Calculated properties

Formula  Symmetry  Method  Result  experiment
ordered Hg₀.₈Cd₀.₂O  Imm2  HSE06+D3  V/N 15.3 Å^3/atom  -
Li5Fe2Si2O9  P-1  r²SCAN+U  V/N 8.1 Å^3/atom  -
ordered Na₀.₅Li₀.₅LuO₂  C2/c  HSE06  V/N 12.5 Å^3/atom  -
SnP2S  Pmn21  r²SCAN+rVV10  magnetic moment per atom 0.00 μB/atom  -
CsKSnI₆  I4̄  r²SCAN+rVV10  magnetic moment per atom 0.00 μB/atom  -
Rb2FeCrBr6  P2/m  r²SCAN+U+rVV10  ΔEf -1.34 eV/atom  -
(AsBr₃)₂(As₄O₄Se₂)  C2  r²SCAN+D4  V/N 29.8 Å^3/atom  -
LaRh₃ZnSi  P6̄m2  PBEsol  volumetric mass density 9.04 g/cc; N(EF) 0.57 per eV per atom  -
HgSc2F8  C2/m  r²SCAN  V/N 11.2 Å^3/atom  -
LiMgP  P4̄3m  HSEsol  calculated band-gap energy 2.18 eV  LiMgP (cubic MgAgAs type (C1b, half-Heusler), F-43m): band gap = 2.3 eV (powder, 300 K, UV-Vis diffuse reflectance)
Li5Ti4Ni5Al6  I-4m2  PBE  magnetic moment per atom 0.00 μB/atom  -
LaIrGa₂  Cmcm  r²SCAN  ΔEf -0.79 eV/atom  -
NaCu₂O₂  Pnma  r²SCAN  current spin polarization along the optimal direction 0.0 %; maximum altermagnetic spin splitting 0.00 eV; mean altermagnetic band splitting 0.000 eV  -
Ti₂Ni₃Ga  P3̄m1  r²SCAN  magnetic moment per atom 0.17 μB/atom  -
Li₃Mn₂P₂F  I4mm  r²SCAN  ΔEf -1.31 eV/atom  -
RbLiMn2P2  P4mm  r²SCAN+rVV10  ΔEf -0.67 eV/atom  -
PdTe₂I₆  P1̄  r²SCAN+rVV10  magnetic moment per atom 0.00 μB/atom  -
CsVO₂  I4̄2d  r²SCAN+rVV10  ΔEf -2.25 eV/atom  -
MgMnTe₂  Imm2  r²SCAN+rVV10  maximum altermagnetic spin splitting 0.70 eV; mean altermagnetic band splitting 0.127 eV; energy of the lowest non-altermagnetic order relative to the lowest altermagnetic order 7.6 meV per magnetic atom  -
La₂Al₃I₁₅  R32  HSE06  calculated band-gap energy 3.71 eV  -
rhombohedral RbGeBr3  R3m  HSE06  calculated band-gap energy 1.83 eV  RbGeBr3 (perovskite): band gap = 2.74 eV
dicesium telluride  Pnma  r²SCAN  V/N 53.2 Å^3/atom  -
MnBeB  Pnma  r²SCAN  max. atomic moment 2.08 μB; saturation magnetization 0.00 T; magnitude of the spin polarization at the Fermi level 0.0 %; energy by which FM order is favored over the best competing order -23 meV per magnetic atom  -
aluminium trifluoride  Cmmm  HSE06  magnetic moment per atom 0.00 μB/atom  -